Computed values

At the WC level, cubic Au<sub>2</sub>Bi (space group No. 227) (remark: doubtful) shows a density of states within about 0.4 eV of the Fermi level of 0.225 states/eV per atom.
As measured, GaSe (P63mc) has a band gap of 3.5 eV (film, 1 layer, 77 K, scanning tunnelling spectroscopy). At the HSE06@PBE level, a two-dimensional (2D) nanosheet of delta-gallium selenide (space group No. 186) (1L) shows a computed smallest direct gap of 2.999 eV.
At the PBE+D3(BJ) level, substitutional Cl on the S site (ClS) (site 3 of 3) in trigonal ordered SnS<sub>1.5</sub>Se<sub>0.5</sub> (space group No. 156) (1/12 substitution) shows a lattice constant a of 3.732 Å, a lattice constant c of 11.71 Å, a mean distance from the doped site to its 3 nearest neighbours of 2.765 Å and a change in volume per atom of 1.036 %.
At the PET-OMat-S (machine-learned potential) level, orthorhombic MgCuAg (space group No. 74) shows a formation energy of -0.1 eV per atom.
According to r²SCAN+D3(BJ), a sheet of AlCl3 (space group C2/m) (1 layer) (remark: doubtful) has a hole mass (harmonic mean over directions) of 1.910 m_e.
At the PBE+D3(BJ) level, As substituting for Se (site 3 of 6) in W3MoS2Se6 (space group P3m1) (4.17% As) (remark: doubtful: the moment doesn't fit the electron count, so bands are partly filled on this k-mesh) shows a net spin moment of the cell of 0.627 μB and a largest spin moment on one atom of 0.075 μB.
According to GGA-PBE, substitutional Ge on the Ga site (GeGa) in triclinic In<sub>2</sub>GaAlSb<sub>4</sub> (space group No. 1) (1/4 substitution) (remark: doubtful) has a substitution energy of 0.9 eV.
At the PET-OMAD-S (machine-learned potential) level, monoclinic In<sub>3</sub>Al<sub>2</sub>P<sub>2</sub>As<sub>3</sub> (space group No. 8) shows a volume of 25 Å³ per atom.